Simulation summary

Calculations on ScYN2 (P3m1) with PBE yield a mean electronic relative permittivity of 7.071, a long-wavelength refractive index (mean over directions) of 2.659 and a lowest optical phonon at the zone centre (negative if imaginary) of 218.8 cm⁻¹.
Calculations on GeZrO₄ (P-4m2) with PBE (remark: doubtful) yield a mean electronic relative permittivity of 6.121 and a long-wavelength refractive index (mean over directions) of 2.474.
With PBEsol, we obtain for Y₂CdS₄ thiospinel (pressure: 0.5 GPa) (remark: doubtful) a mean electronic relative permittivity of 6.470 and a long-wavelength refractive index (mean over directions) of 2.543.
With PBEsol, we obtain for Al₂PAs (P-4m2) (uniaxially strained by +2% along [110], zero transverse strain) (remark: doubtful) a mean electronic relative permittivity of 8.997.
With PBE, we obtain for In2AlP3 (P3m1) (remark: doubtful) a mean electronic relative permittivity of 10.06 and a long-wavelength refractive index (mean over directions) of 3.172.
Calculations on 2H-AlN with LDA yield a mean electronic relative permittivity of 4.473, a long-wavelength refractive index (mean over directions) of 2.115 and a birefringence (extraordinary less ordinary index) of 0.051. In experiments on it, the electronic permittivity is 4.6 and the refractive index is 2.15 (at 413.3 nm).
Calculations on SrTiO₃ (P4mm) with r²SCAN+D3(BJ)-ATM yield a mean electronic relative permittivity of 5.553, a long-wavelength refractive index (mean over directions) of 2.357 and a birefringence (extraordinary less ordinary index) of -0.027. Experimentally, SrTiO3 (cubic perovskite, Pm-3m) has an electronic permittivity of 5.1 (single crystal, ellipsometry) and a refractive index of 2.38 (single crystal, n0). Experimentally, SrTiO3 (phase not stated) has a size of the birefringence of 0.001 (single crystal, 99% 18O-substituted, ferroelectric, approximate low-temperature maximum, zero field, rotating analyzer).
With LDA, we obtain for frankdicksonite (BaF₂) (uniaxially strained by +1.6% along [111], zero transverse strain) a mean electronic relative permittivity of 2.358. In experiments on unstrained BaF2 (Fm-3m), the electronic permittivity is 2.09.